Computed values

Cu1 Mn1 Sb6 Te2 (P-3m1, #164) was studied in DFT-PBE, where its largest atomic moment equals 3.74 μB, its magnetisation equals 0.00 T, its size of the spin polarisation at Fermi level equals 0.0 % and its lead of parallel spins over the best other order equals -396 meV per magnetic atom.

NaMoF4 (I41md) was studied in DFT (r2SCAN), where its largest atomic moment equals 1.61 μB, its magnetisation equals 0.00 T and its lead of parallel spins over the best other order equals -16 meV per magnetic atom.

Within DFT (r2SCAN), Mn1 Ni1 Te1 (F-43m, #216) is found to have a largest atomic moment of 4.12 μB, a magnetisation of 1.08 T, a size of the spin polarisation at Fermi level of 63 % and a lead of parallel spins over the best other order of 9 meV per magnetic atom.

Li3 O4 Os1 (Fdd2, #43) was studied in DFT (r2SCAN), where its largest atomic moment equals 1.13 μB, its magnetisation equals 0.00 T and its lead of parallel spins over the best other order equals -143 meV per magnetic atom.

Br7 Cd1 Mn1 W1 (C2221, #20) was studied in r²SCAN+U+rVV10, where its largest atomic moment equals 4.53 μB and its magnetisation equals 0.00 T.

Within r²SCAN+U, F3 Ni1 (P21/c, #14) is found to have a largest atomic moment of 1.05 μB, a magnetisation of 0.26 T and a lead of parallel spins over the best other order of 20 meV per magnetic atom.

Within r²SCAN+U, Cr1 O3 Sr2 (Immm, #71) is found to have a largest atomic moment of 2.78 μB, a magnetisation of 0.00 T and a lead of parallel spins over the best other order of -213 meV per magnetic atom.

Ge2 Sc1 Y2 (P4/mbm, #127) was studied in DFT (r2SCAN), where its largest atomic moment equals 0.16 μB, its magnetisation equals 0.06 T, its size of the spin polarisation at Fermi level equals 1 % and its lead of parallel spins over the best other order equals 5 meV per magnetic atom.

Cs3 I5 Mn1 (I4/mcm, #140) was studied in r²SCAN+U+rVV10 (remark: the magnetic order is undecided), where its largest atomic moment equals 4.50 μB, its magnetisation equals 0.14 T and its lead of parallel spins over the best other order equals 0.0 meV per magnetic atom.

Cr2 H13 Li5 (C2/m, #12) was studied in DFT (r2SCAN), where its largest atomic moment equals 0.85 μB and its magnetisation equals 0.15 T.

Within r²SCAN+rVV10, RbPdCl3 (Pm-3m) is found to have a largest atomic moment of 0.70 μB, a magnetisation of 0.00 T and a lead of parallel spins over the best other order of -38 meV per magnetic atom.

Within DFT (r2SCAN), CaCrO3 (Pnma) is found to have a largest atomic moment of 1.57 μB, a magnetisation of 0.00 T and a lead of parallel spins over the best other order of -24 meV per magnetic atom. In experiments on it, the ordered moment is 1.38 μB (orthorhombic GdFeO3-type perovskite, powder, for Cr, 1.8 K, zero-field muon spin rotation).

Within r²SCAN+U, MnCrO3(OH) (Pm) is found to have a largest atomic moment of 2.58 μB, a magnetisation of 0.00 T and a lead of parallel spins over the best other order of -6 meV per magnetic atom.

Within r²SCAN+U, Ag1 F3 Mn1 (Pmn21, #31) is found to have a largest atomic moment of 4.21 μB, a magnetisation of 0.00 T and a lead of parallel spins over the best other order of -9 meV per magnetic atom.

Within DFT (r2SCAN), Ce1 P2 Pd2 (I4/mmm, #139) is found to have a largest atomic moment of 0.87 μB, a magnetisation of 0.00 T, a size of the spin polarisation at Fermi level of 0.0 % and a lead of parallel spins over the best other order of -5 meV per magnetic atom. Experimentally, it has a saturation moment per atom of 0.328 μB (ThCr2Si2-type tetragonal, single crystal, 2 K, SQUID magnetization).

Within DFT (r2SCAN), Fe2 Ga1 W1 (Fm-3m, #225) is found to have a largest atomic moment of 2.05 μB, a magnetisation of 0.00 T, a size of the spin polarisation at Fermi level of 0.0 % and a lead of parallel spins over the best other order of -245 meV per magnetic atom.

Within DFT-PBE, Y3MnAu5 (R-3) is found to have a largest atomic moment of 3.94 μB, a magnetisation of 0.00 T, a size of the spin polarisation at Fermi level of 0.0 % and a lead of parallel spins over the best other order of -3 meV per magnetic atom.

Within DFT (r2SCAN), NaMn4AsS3 (Pmm2) is found to have a largest atomic moment of 3.89 μB, a magnetisation of 0.00 T and a lead of parallel spins over the best other order of -486 meV per magnetic atom.

Within r²SCAN+U, Cs1 Fe1 O6 Si2 (P1, #1) is found to have a largest atomic moment of 3.75 μB and a lead of parallel spins over the best other order of -110 meV per magnetic atom.

CoSiO3 (P21) was studied in r²SCAN+U, where its largest atomic moment equals 2.52 μB, its magnetisation equals 0.00 T and its lead of parallel spins over the best other order equals -16 meV per magnetic atom.

Within r²SCAN+U+rVV10, Ag1 Cl3 Mn1 (C2/m, #12) is found to have a largest atomic moment of 4.50 μB, a magnetisation of 0.00 T and a lead of parallel spins over the best other order of -13 meV per magnetic atom.

Co5 Cu4 O9 (Cm, #8) was studied in r²SCAN+U (remark: the magnetic order is undecided), where its largest atomic moment equals 0.84 μB, its magnetisation equals 0.07 T and its lead of parallel spins over the best other order equals 0.0 meV per magnetic atom.

Ni1 O6 Re2 (P42/mnm, #136) was studied in DFT (r2SCAN), where its largest atomic moment equals 1.40 μB and its size of the spin polarisation at Fermi level equals 13 %.

EuGe2 (P-3m1) was studied in DFT-PBE, where its largest atomic moment equals 6.74 μB, its magnetisation equals 1.12 T, its size of the spin polarisation at Fermi level equals 55 % and its lead of parallel spins over the best other order equals 2 meV per magnetic atom.

Within DFT (r2SCAN), NbMnH3 (Cmcm) is found to have a largest atomic moment of 1.89 μB, a magnetisation of 0.00 T, a size of the spin polarisation at Fermi level of 0.0 % and a lead of parallel spins over the best other order of -69.6 meV per magnetic atom.

Within DFT (r2SCAN), As1 Mn1 Ti1 (P-62m, #189) (remark: the magnetic order is undecided) is found to have a largest atomic moment of 3.03 μB, a magnetisation of 0.20 T, a size of the spin polarisation at Fermi level of 7 % and a lead of parallel spins over the best other order of -32 meV per magnetic atom.

La4 Ni1 Pb1 Sb3 (Immm, #71) was studied in DFT (r2SCAN), where its largest atomic moment equals 0.51 μB, its magnetisation equals 0.00 T, its size of the spin polarisation at Fermi level equals 0.0 % and its lead of parallel spins over the best other order equals -5 meV per magnetic atom.

La2CoReO6 (P21/c) was studied in DFT (r2SCAN), where its largest atomic moment equals 2.47 μB, its magnetisation equals 0.00 T and its lead of parallel spins over the best other order equals -72 meV per magnetic atom.

Cs3GdCl6 (P21/c) was studied in DFT-PBE, where its largest atomic moment equals 6.89 μB, its magnetisation equals 0.20 T and its lead of parallel spins over the best other order equals 0.0 meV per magnetic atom.

Within DFT (r2SCAN), Eu3 N1 Zn1 (Pm-3m, #221) is found to have a largest atomic moment of 6.66 μB, a magnetisation of 2.08 T, a size of the spin polarisation at Fermi level of 78 % and a lead of parallel spins over the best other order of 29 meV per magnetic atom.

Na4Li6Cr5F24 (P-4) was studied in r²SCAN+U (remark: the magnetic order is undecided), where its largest atomic moment equals 3.10 μB, its magnetisation equals 0.44 T and its lead of parallel spins over the best other order equals 0.0 meV per magnetic atom.

Within r²SCAN+rVV10, Ga3 H12 O12 V1 (P1, #1) (remark: the magnetic order is undecided) is found to have a largest atomic moment of 1.54 μB, a magnetisation of 0.12 T and a lead of parallel spins over the best other order of 0.0 meV per magnetic atom.